First-principles data

Q: What does LDA give for InSnSe3 (space group #162)?
A: The formation energy per atom is -0.35 eV per atom.

Q: What does LDA give for TaAu (space group #123) (periodic 3/3 multilayer)?
A: The DOS within ~0.4 eV of EF is 0.549 states/eV per atom.

Task: estimate the GGA-PBEsol result for Hg3STe2 (space group #36).
Answer: formation energy per atom -0.15 eV per atom

Q: What does SOGGA give for chalcopyrite-type zinc tin antimonide (-3% strain applied along the [110] axis)?
A: The energy difference ΔE with respect to the unstrained lattice is 5.942 meV per atom and the σ (uniaxial, tension positive) is -2.115 GPa.

Q: What does r²SCAN give for ZrNbVW (space group #216) (in the TiNbVW lattice)?
A: The resistivity ρ at 300 K is 25.4 μΩ cm.

Task: estimate the GW (G0W0 from HSE06) result for KHgBiF6 (space group #174).
Answer: calculated band-gap energy 6.27 eV

As measured, ScN (rock salt, Fm-3m) has a band gap of 1.2 eV (ARPES).
Task: estimate the HSE result for zincblende scandium nitride.
Answer: calculated band-gap energy 3.64 eV

Q: What does LDA give for AgAl3 (space group #63)?
A: The calculated band-gap energy is 0.00 eV.

Q: What does BLYP give for Ta7Pt (space group I4/mmm) (-0.5% uniaxial strain along [100])?
A: The mean atomic volume is 18.3 Å³/atom.

Task: estimate the r²SCAN result for HfNbAg (space group #129).
Answer: DOS within ~0.2 eV of EF 0.795 states/eV per atom, free-carrier plasma energy averaged over all directions 4.910 eV, basal-plane Drude plasma energy ħω_p 5.409 eV, c-axis Drude plasma frequency 3.716 eV, ⟨ρλ⟩ (orientational average) 9.998 10⁻¹⁶ Ω m² and product of resistivity and electron mean free path in the ab plane 8.104 10⁻¹⁶ Ω m²

Task: estimate the GGA-PBEsol result for ScZrTaO6 (space group #102).
Answer: elastic tensor component C13 144.1 GPa, elastic tensor component C33 449.5 GPa, elastic tensor component C44 93.08 GPa, Poisson's ratio (Voigt–Reuss–Hill average) 0.300, longitudinal acoustic velocity (polycrystalline average) 7.315 km s⁻¹ and transverse acoustic velocity vT in polycrystalline form 3.907 km s⁻¹

Q: What does HISS give for brownmillerite Sr2In2O5 (under uniaxial strain of +2% in the [001] direction, other dimensions fixed)?
A: The calculated lowest direct bandgap is 3.015 eV.